First-principles data

compound, space group, system, measured, method, remark, formation enthalpy [eV/atom]
Ca3ScAu4, P4/mmm, -, -, r²SCAN, -, -0.8
SnMgB4, P6/mmm, -, -, r²SCAN, -, 0.3
NaYSrSe3, Cmcm, -, -, PET-OMAD-S (machine-learned potential), -, -1.6
K2PtC6N6, P-31m, -, -, DFT-LDA, doubtful: it includes the strain energy of another functional's geometry, 0.1
tantalum(IV) sulfide, R-3m, -, TaS2 (phase not stated): formation enthalpy = -84.6 kcal/mol (298 K), SevenNet-l3i5 (machine-learned potential), doubtful: it includes the strain energy of another functional's geometry, -1.0
SnPTe3, R-3, -, -, HSE06+D3(BJ), doubtful: it includes the strain energy of another functional's geometry, 0.1
RuCo2NiGe2, P3m1, -, -, PET-OMat-S (machine-learned potential), -, -0.1
Ni4VMg3, R-3m, -, -, SevenNet-0 (machine-learned potential), -, -0.1
V2PdTe6, C2/m, -, -, SevenNet-l3i5 (machine-learned potential), doubtful: it includes the strain energy of another functional's geometry, -0.3
hafnium dodecaboride, Fm-3m, -, -, r²SCAN, -, -0.2
Ti2MgHfAs2, I4mm, -, -, revTPSS, doubtful: it includes the strain energy of another functional's geometry, -0.7
Pb4SSe2Te, I-42m, -, -, TM, -, -0.2
CClN, R3m, -, -, DFT-LDA, -, 0.3
Ni3IrCa2P4, P-4m2, -, -, r²SCAN, doubtful: it includes the strain energy of another functional's geometry, -0.9
CaMgPH, P63mc, -, -, r²SCAN, -, -0.9
CuNb4Te8, F-43m, -, -, r²SCAN, -, -0.4
Zn2TlCsSb2, P-3m1, -, -, DFT-LDA, doubtful: it includes the strain energy of another functional's geometry, -0.2
Ag2Mn2AsS6, C2/m, "C2/m chemical order, 56% hetero-pairs", -, r²SCAN, doubtful, -0.5
Hf2PtS6, P-3m1, -, -, r2SCAN+rVV10, doubtful: it includes the strain energy of another functional's geometry, -1.4
Fe6MnGe, P-6m2, -, -, HSE, doubtful: it includes the strain energy of another functional's geometry, 0.1
LuHgSn2, P4/nmm, -, -, PET-OMAD-S (machine-learned potential), -, -0.4
AgTi, Imma, -, "AgTi (P4/nmm): formation enthalpy = -3.199 kJ/mol (powder, direct synthesis calorimetry)", PET-OMat-S (machine-learned potential), -, 0.1
SnIn7Ni4Rh2, Pm, -, -, r²SCAN, -, -0.1
NiCs2BrCl5, I4mm, -, -, HSE, -, -1.2